{"compound": "LuWO4", "space_group": "P2/c", "system": "at 10 GPa", "method": "r2SCAN meta-GGA", "unit-cell parameter a [Å]": 4.987, "b lattice parameter [Å]": 5.338, "cell parameter along the c axis [Å]": 5.084, "density ρ [g/cm^3]": 10.48, "average nearest-neighbor distance ⟨dNN⟩ [Å]": 1.938, "smallest first-neighbour distance of oxygen [Å]": 1.834}
{"compound": "BaSn2 intermetallic", "space_group": "Pnma", "method": "DFT (PBEsol)", "unit-cell parameter a [Å]": 9.464, "b lattice parameter [Å]": 7.231, "cell parameter along the c axis [Å]": 11.98, "density ρ [g/cm^3]": 6.071, "average nearest-neighbor distance ⟨dNN⟩ [Å]": 3.142, "average distance from Ba to its 9 nearest neighbors [Å]": 3.614}
{"compound": "Na2AgAuSe2", "space_group": "P-6m2", "method": "r2SCAN meta-GGA", "unit-cell parameter a [Å]": 4.453, "cell parameter along the c axis [Å]": 7.930, "density ρ [g/cm^3]": 6.204, "average nearest-neighbor distance ⟨dNN⟩ [Å]": 2.795}
{"compound": "indium", "space_group": "Cmcm", "method": "r2SCAN meta-GGA", "unit-cell parameter a [Å]": 3.582, "b lattice parameter [Å]": 5.570, "cell parameter along the c axis [Å]": 5.329, "density ρ [g/cm^3]": 7.173, "average nearest-neighbor distance ⟨dNN⟩ [Å]": 3.301, "measured": "In (face-centred tetragonal, I4/mmm): density = 7.3 g/cm³ (293.2 K)"}
{"compound": "MgCdZnO3", "space_group": "P-3m1", "method": "r2SCAN meta-GGA", "unit-cell parameter a [Å]": 3.096, "cell parameter along the c axis [Å]": 15.40, "density ρ [g/cm^3]": 6.497, "average nearest-neighbor distance ⟨dNN⟩ [Å]": 2.166, "smallest first-neighbour distance of magnesium [Å]": 2.126, "largest Mg–ligand distance in the first coordination shell [Å]": 2.136}
{"compound": "Bi4O7 (bismuth oxide)", "space_group": "P-1", "method": "r2SCAN meta-GGA", "unit-cell parameter a [Å]": 6.766, "b lattice parameter [Å]": 7.005, "cell parameter along the c axis [Å]": 7.817, "density ρ [g/cm^3]": 9.158, "average nearest-neighbor distance ⟨dNN⟩ [Å]": 2.131, "measured": "a = 6.725, b = 6.995, c = 7.796 Å (295 K, synchrotron and neutron powder diffraction, on the paper's own axes)"}
{"compound": "YPSe4", "space_group": "P-1", "system": "at 0.5 GPa", "method": "HSE06+D3", "unit-cell parameter a [Å]": 6.654, "b lattice parameter [Å]": 6.830, "cell parameter along the c axis [Å]": 7.160, "density ρ [g/cm^3]": 4.493, "average nearest-neighbor distance ⟨dNN⟩ [Å]": 2.295, "smallest first-neighbour distance of phosphorus [Å]": 2.153}
{"compound": "Ga2In2Se3Te", "space_group": "Cm", "system": "(100)-plane biaxial strain: +1%", "method": "r²SCAN+D3(BJ)", "unit-cell parameter a [Å]": 16.66, "b lattice parameter [Å]": 4.017, "cell parameter along the c axis [Å]": 6.971, "density ρ [g/cm^3]": 5.278, "average nearest-neighbor distance ⟨dNN⟩ [Å]": 2.547, "smallest first-neighbour distance of gallium [Å]": 2.464}
{"compound": "gamma-copper(I) bromide", "system": "under 0.5 GPa pressure", "method": "HSE06 hybrid DFT", "unit-cell parameter a [Å]": 5.718, "density ρ [g/cm^3]": 5.097, "average nearest-neighbor distance ⟨dNN⟩ [Å]": 2.476, "smallest first-neighbour distance of bromine [Å]": 2.476, "largest Br–ligand distance in the first coordination shell [Å]": 2.476, "relative volume change [%]": -1.293, "measured": "CuBr (cubic, F-43m) at ambient pressure: a = 5.68 Å; CuBr (sphalerite, F-43m) at ambient pressure: density = 5.06 g/cm³"}
{"compound": "ScWO4", "space_group": "Cmmm", "method": "r2SCAN meta-GGA", "unit-cell parameter a [Å]": 6.672, "b lattice parameter [Å]": 6.951, "cell parameter along the c axis [Å]": 3.022, "density ρ [g/cm^3]": 6.939, "average nearest-neighbor distance ⟨dNN⟩ [Å]": 1.977}
{"compound": "GeO6Se2", "space_group": "P21/c", "method": "r2SCAN meta-GGA", "unit-cell parameter a [Å]": 5.068, "b lattice parameter [Å]": 6.879, "cell parameter along the c axis [Å]": 8.831, "density ρ [g/cm^3]": 4.255, "average nearest-neighbor distance ⟨dNN⟩ [Å]": 1.734, "conventional unit-cell parameter β [degrees]": 124.1, "measured": "density = 4.336 g/cm³ (α, monoclinic, single crystal, X-ray density from lattice parameters)"}
{"compound": "GeMg3Se4", "space_group": "I-42m", "method": "r2SCAN meta-GGA", "unit-cell parameter a [Å]": 6.046, "cell parameter along the c axis [Å]": 12.08, "density ρ [g/cm^3]": 3.471, "average nearest-neighbor distance ⟨dNN⟩ [Å]": 2.596}
{"compound": "NbB4 (niobium boride)", "space_group": "C2/m", "method": "r2SCAN meta-GGA", "unit-cell parameter a [Å]": 5.947, "b lattice parameter [Å]": 5.881, "cell parameter along the c axis [Å]": 3.028, "density ρ [g/cm^3]": 4.960, "average nearest-neighbor distance ⟨dNN⟩ [Å]": 1.905, "average distance from Nb to its 12 nearest neighbors [Å]": 2.340}
{"compound": "C6HfSi2Ti3", "space_group": "P3m1", "system": "(0001)-plane biaxial strain: -0.75%", "method": "r2SCAN meta-GGA", "unit-cell parameter a [Å]": 3.261, "cell parameter along the c axis [Å]": 16.27, "density ρ [g/cm^3]": 4.989, "average nearest-neighbor distance ⟨dNN⟩ [Å]": 1.968, "smallest first-neighbour distance of hafnium [Å]": 2.084, "largest Hf–ligand distance in the first coordination shell [Å]": 2.206}
{"compound": "InGa2P3 (indium gallium phosphide)", "space_group": "I-4m2", "system": "(001)-plane biaxial strain: -3%", "method": "r2SCAN meta-GGA", "unit-cell parameter a [Å]": 3.833, "cell parameter along the c axis [Å]": 17.34, "density ρ [g/cm^3]": 4.527, "average nearest-neighbor distance ⟨dNN⟩ [Å]": 2.374, "smallest first-neighbour distance of gallium [Å]": 2.346, "largest Ga–ligand distance in the first coordination shell [Å]": 2.355}
{"compound": "CHf2N2Zr", "space_group": "Fmmm", "method": "r2SCAN meta-GGA", "unit-cell parameter a [Å]": 4.581, "b lattice parameter [Å]": 4.583, "cell parameter along the c axis [Å]": 13.80, "density ρ [g/cm^3]": 11.19, "average nearest-neighbor distance ⟨dNN⟩ [Å]": 2.273, "average distance from Hf to its 6 nearest neighbors [Å]": 2.286}